Calculated properties

Ge4SSe3 (Pm); rev-vdW-DF2; V/N 22.9 Å^3/atom
tetragonal GaInSc₂N₄ (P4/mmm, #123); SevenNet-0 (machine-learned potential); V/N 11.5 Å^3/atom
zirconium disulphide, 2D sheet, biaxially strained in plane by +1%; MACE-MPA-0 (machine-learned potential); minimum optical phonon frequency ω_min at the Γ point (imaginary modes negative) 158.6 cm-1
monoclinic Pb₂Ge₂Se₃Te₃ (Cm, #8), uniaxially strained by +4.5% along [010]; LDA; longest Te–neighbour distance in the first coordination sphere 3.232 angstrom; mean ε_trans -1.990 %
Bi₂SeTe₂, 2D sheet; HSE06@PBE; computed lowest direct bandgap 1.786 eV
tetragonal FeMnSb (P4/nmm, #129); PET-OMat-S (machine-learned potential); V/N 16.2 Å^3/atom
epsilon-gallium monoselenide; PBE+D3; hole conductivity effective mass (directional harmonic mean) 0.210 m0; vs expt.: hole mass = 1.1 m_e (epsilon (AB stacking), in the basal plane, 85 K, ARPES)
bcc Fe (Im-3m); revTPSS; V/N 10.9 Å^3/atom; vs expt.: volume = 11.84 Å³/atom (diffraction)
Hf4TiC5 (Immm), -0.8% biaxial strain in the (100) plane; MACE-MPA-0 (machine-learned potential); E_strained − E_unstrained 2.928 meV/atom; mean biaxial stress (tension positive) -4.856 GPa
trigonal Zn₃S₂Se (P3m1, #156), (0001)-plane biaxial strain: -1.5%; PBE+D3(BJ); V/N 20.5 Å^3/atom
cubic ordered Mg₀.₇₅Zn₀.₂₅O (Pm-3m, #221), applied [001]–[110] shear of +0.75%; PBEsol; E_strained − E_unstrained 0.205 meV/atom; τ 0.962 GPa
Ni2GeSi (P21/m); PBEsol; mass density 7.257 g/cm3; average nearest-neighbour interatomic distance 2.292 angstrom; lattice constant a 5.219 angstrom; unit-cell edge length b 3.385 angstrom; lattice constant c 5.650 angstrom; ∠(a, c) of the conventional cell 90.09 °
monoclinic Ni₃CoGeSi₃ (Pm, #6); LDA; smallest first-neighbour distance of silicon 2.233 angstrom; longest Si–neighbour distance in the first coordination sphere 2.714 angstrom
rhombohedral ordered Mg₀.₅Zn₀.₅O (R3m, #160); r²SCAN+D3(BJ)-ATM; V/N 11.7 Å^3/atom
GaYN2 (P-4m2); PBE; elastic tensor component C13 106.7 GPa; elastic tensor component C33 160.6 GPa; elastic tensor component C44 32.41 GPa
tetragonal ScLaN₂ (P4/mmm, #123), with the lattice vectors of LaLuN₂; AM05 (remark: doubtful: differences from other cells or methods may come from unequal k-meshes, smearings or other settings; without LO-TO splitting); top zone-centre optical mode 458 cm-1